First-principles data

compound  symmetry  case  method  remark  result  observed
orthorhombic ordered Ga₀.₅Al₀.₅P  Pmm2  -  r2SCAN  -  length of lattice vector a 3.866 Å; b lattice parameter 11.60 Å; c 5.462 Å; density 3.227 g/cm^3; mean NN distance 2.365 Å  -
monoclinic Ga₄NP₂As  Cm  +1.2% biaxial strain in the (001) plane  r2SCAN  -  length of lattice vector a 12.45 Å; b lattice parameter 3.779 Å; c 6.418 Å; density 4.816 g/cm^3; mean NN distance 2.184 Å; distance from phosphorus to the closest atom in its first coordination shell 2.304 Å  -
gamma-InSe  R3m  at 4.5 GPa  r2SCAN+D3(BJ)  -  length of lattice vector a 3.910 Å; c 23.93 Å; density 6.093 g/cm^3; mean NN distance 2.600 Å; distance from selenium to the closest atom in its first coordination shell 2.599 Å; longest Se bond length in the first coordination shell 2.602 Å  InSe (gamma polytype, rhombohedral, R3m) at ambient pressure: a = 4.002, c = 24.961 Å (X-ray diffraction); InSe (rhombohedral, R3m) at ambient pressure: density = 5.59 g/cm³
orthorhombic Bi₂GeO₅  Cmc2₁  -  r2SCAN  -  length of lattice vector a 15.72 Å; b lattice parameter 5.519 Å; c 5.401 Å; density 8.088 g/cm^3; mean NN distance 1.956 Å; distance from oxygen to the closest atom in its first coordination shell 1.730 Å  a = 15.667, b = 5.493, c = 5.376 Å (diffraction, on the paper's own axes)
Hf2N2S  Immm  -1.2% uniaxial strain along [010]  PBEsol  -  length of lattice vector a 3.502 Å; b lattice parameter 4.074 Å; c 11.42 Å; density 8.500 g/cm^3; mean NN distance 2.219 Å; distance from hafnium to the closest atom in its first coordination shell 2.113 Å  -
orthorhombic Sn₂Ge₅C  Cmm2  +0.8% biaxial strain in the (100) plane  r2SCAN  -  length of lattice vector a 7.866 Å; b lattice parameter 8.063 Å; c 5.713 Å; density 5.614 g/cm^3; mean NN distance 2.305 Å; distance from germanium to the closest atom in its first coordination shell 2.135 Å  -
trigonal Pb₃Sn₃S₂Se₄  P3̄m1  -  r2SCAN  -  length of lattice vector a 4.262 Å; c 20.92 Å; density 6.851 g/cm^3; mean NN distance 3.000 Å; distance from lead to the closest atom in its first coordination shell 2.990 Å; longest Pb bond length in the first coordination shell 3.082 Å  -
rhombohedral BiFeO₃  R3c  -1% uniaxial strain along [0001]  HSE06  -  length of lattice vector a 5.583 Å; c 13.84 Å; density 8.339 g/cm^3; mean NN distance 2.005 Å; distance from bismuth to the closest atom in its first coordination shell 2.241 Å; longest Bi bond length in the first coordination shell 2.537 Å  unstrained BiFeO3 (R3c): density = 8.38 g/cm³ (bulk); unstrained BiFeO3 (rhombohedral, R3c): a = 5.563, c = 13.829 Å (ceramic, X-ray diffraction)
trigonal CoBi₂O₆  P3̄1m  +2.4% uniaxial strain along [0001]  r2SCAN  doubtful: two programs disagree under PBEsol  length of lattice vector a 5.426 Å; c 4.492 Å; mean NN distance 2.130 Å; distance from oxygen to the closest atom in its first coordination shell 2.130 Å; longest O bond length in the first coordination shell 2.130 Å; average strain perpendicular to the loading direction -0.507 %  -
orthorhombic Hf₂NbRh₆Zn₃  Immm  -  r2SCAN  -  length of lattice vector a 4.393 Å; b lattice parameter 6.195 Å; c 13.17 Å; density 11.71 g/cm^3; mean NN distance 2.667 Å; distance from rhodium to the closest atom in its first coordination shell 2.650 Å  -
rhombohedral ordered AlAs₀.₄Sb₀.₆  R3̄m  -  r2SCAN  -  length of lattice vector a 3.849 Å; c 49.80 Å; density 5.067 g/cm^3; mean NN distance 2.723 Å; distance from antimony to the closest atom in its first coordination shell 2.827 Å; longest Sb bond length in the first coordination shell 2.899 Å  -
Pb3SnS4  Amm2  -  r2SCAN  -  length of lattice vector a 8.438 Å; b lattice parameter 4.144 Å; c 11.95 Å; density 6.901 g/cm^3; mean NN distance 2.655 Å  -
orthorhombic CoTeI  Pmmn  -  r2SCAN+rVV10  -  length of lattice vector a 3.772 Å; b lattice parameter 5.054 Å; c 8.269 Å; density 6.604 g/cm^3; mean NN distance 2.549 Å; distance from cobalt to the closest atom in its first coordination shell 2.528 Å  -
hexagonal ordered Si₀.₅Sn₀.₅  P6₃mc  at 4 GPa  PBEsol  -  length of lattice vector a 4.144 Å; c 6.836 Å; density 4.795 g/cm^3; mean NN distance 2.543 Å; distance from silicon to the closest atom in its first coordination shell 2.543 Å; longest Si bond length in the first coordination shell 2.555 Å  -
rhombohedral Hg₄ZnSe₂Te₃  R3m  -  r2SCAN  -  length of lattice vector a 4.467 Å; c 55.02 Å; density 7.381 g/cm^3; mean NN distance 2.715 Å; distance from mercury to the closest atom in its first coordination shell 2.654 Å; longest Hg bond length in the first coordination shell 2.807 Å  -
Pb4SSe2Te  P2/m  -  r2SCAN  -  length of lattice vector a 7.622 Å; b lattice parameter 4.402 Å; c 7.624 Å; density 7.896 g/cm^3; mean NN distance 3.079 Å; lattice angle β of the conventional cell 109.5 deg  -
Ba3Al2MoO9  P-3m1  at 2 GPa  HSE06  -  length of lattice vector a 5.544 Å; c 6.817 Å; density 6.459 g/cm^3; mean NN distance 2.068 Å; distance from oxygen to the closest atom in its first coordination shell 1.867 Å; longest O bond length in the first coordination shell 2.114 Å  -
tetragonal Mo₂Si  I4/mcm  -  r2SCAN  -  length of lattice vector a 5.933 Å; c 4.918 Å; density 8.440 g/cm^3; mean NN distance 2.521 Å  -
CsKCd2SPo2  Cm  +1.2% biaxial strain in the (001) plane  HSE06  -  length of lattice vector a 15.12 Å; b lattice parameter 4.780 Å; c 8.828 Å; density 5.225 g/cm^3; mean NN distance 2.875 Å; distance from sulfur to the closest atom in its first coordination shell 2.513 Å  -
C54 TiGe₂  Fddd  +1% biaxial strain in the (001) plane  r2SCAN  -  length of lattice vector a 5.096 Å; b lattice parameter 8.711 Å; c 8.700 Å; density 6.643 g/cm^3; mean NN distance 2.616 Å; distance from germanium to the closest atom in its first coordination shell 2.616 Å  TiGe2 (Fddd): a = 8.618, b = 5.037, c = 8.796 Å (powder XRD, on the paper's own axes); unstrained TiGe2 (TiSi2 type, Fddd): density = 6.69 g/cm³ (X-ray)
orthorhombic W₃VCN  Imm2  +3% biaxial strain in the (010) plane  r2SCAN  -  length of lattice vector a 4.342 Å; b lattice parameter 4.202 Å; c 8.104 Å; density 14.11 g/cm^3; mean NN distance 2.101 Å; distance from carbon to the closest atom in its first coordination shell 2.109 Å  -
Rb2ZrCl2I4  C2/m  +1.5% biaxial strain in the (001) plane  HSE06  -  length of lattice vector a 13.40 Å; b lattice parameter 8.398 Å; c 6.799 Å; density 3.728 g/cm^3; mean NN distance 2.875 Å; distance from zirconium to the closest atom in its first coordination shell 2.440 Å  -
rhombohedral GaAl₄N₂As₃  R3m  -0.75% biaxial strain in the (0001) plane  r2SCAN  -  length of lattice vector a 3.621 Å; c 45.65 Å; density 4.137 g/cm^3; mean NN distance 2.148 Å; distance from nitrogen to the closest atom in its first coordination shell 1.875 Å; longest N bond length in the first coordination shell 2.147 Å  -
orthorhombic Ga₅AlP₄Sb₂  Pmm2  -0.75% biaxial strain in the (001) plane  HSE06  -  length of lattice vector a 3.988 Å; b lattice parameter 11.98 Å; c 5.726 Å; density 4.510 g/cm^3; mean NN distance 2.416 Å; distance from gallium to the closest atom in its first coordination shell 2.361 Å  -
tetragonal SrMgSb  I4/mmm  at 8 GPa  r2SCAN  -  length of lattice vector a 4.398 Å; c 15.94 Å; density 5.033 g/cm^3; mean NN distance 3.045 Å; distance from antimony to the closest atom in its first coordination shell 2.972 Å; longest Sb bond length in the first coordination shell 3.262 Å  -
orthorhombic TiPd₂  Immm  -  r2SCAN  -  length of lattice vector a 3.079 Å; b lattice parameter 3.422 Å; c 8.642 Å; density 9.509 g/cm^3; mean NN distance 2.675 Å  -
trigonal LaScPd₂Ga₂  P3̄m1  -  r2SCAN  -  length of lattice vector a 4.457 Å; c 6.990 Å; density 7.402 g/cm^3; mean NN distance 2.757 Å  -
HgZnTe2  P-4m2  -  r2SCAN  -  length of lattice vector a 4.471 Å; c 6.378 Å; density 6.789 g/cm^3; mean NN distance 2.708 Å; distance from mercury to the closest atom in its first coordination shell 2.829 Å; longest Hg bond length in the first coordination shell 2.829 Å  -
InGa3P2Sb2  Pm  -  r2SCAN  -  length of lattice vector a 6.808 Å; b lattice parameter 4.133 Å; c 7.287 Å; density 5.097 g/cm^3; mean NN distance 2.480 Å; lattice angle β of the conventional cell 90.34 deg  -
orthorhombic YScN₂  Cmmm  -  r2SCAN  -  length of lattice vector a 4.724 Å; b lattice parameter 14.07 Å; c 4.724 Å; density 5.136 g/cm^3; mean NN distance 2.294 Å  -
triclinic AgSeO₃  P1̄  -  rVV10  -  length of lattice vector a 3.817 Å; b lattice parameter 5.925 Å; c 7.819 Å; density 4.709 g/cm^3; mean NN distance 1.837 Å  -
SnSiTe3  P-31m  -  r2SCAN+rVV10  -  length of lattice vector a 7.105 Å; c 7.188 Å; density 5.597 g/cm^3; mean NN distance 2.589 Å; average distance from Sn to its 6 nearest neighbors 3.077 Å  -